Calculated properties

formula & space group & case & observed & method & volume per atom [Å^3/atom] \\
\hline
PtTiF$_4$ & P$\bar{1}$ & - & - & r2SCAN+U & 13.0 \\
cubic cerium(IV) oxide & - & - & volume = 13.20 Å³/atom (diffraction) & DFT (r2SCAN) & 13.4 \\
1T-PdS2 & P-3m1 & no spin & PdS2 (Pbca): volume = 18.99 Å³/atom (diffraction) & r2SCAN+rVV10 & 17.6 \\
AlSn$_2$Se$_5$F & Pmm2 & - & - & r2SCAN+rVV10 & 25.1 \\
V3NiSb5 & P-1 & - & - & r2SCAN+rVV10 & 20.8 \\
Au$_2$SbI & C2/m & - & - & r2SCAN+rVV10 & 29.6 \\
NaBaZnInO$_4$ & I$\bar{4}$ & - & - & r2SCANh & 15.4 \\
Be$_3$N$_2$ (triberyllium dinitride) & R$\bar{3}$m & - & Be3N2 (Ia-3): volume = 6.75 Å³/atom (diffraction) & DFT (r2SCAN) & 7.9 \\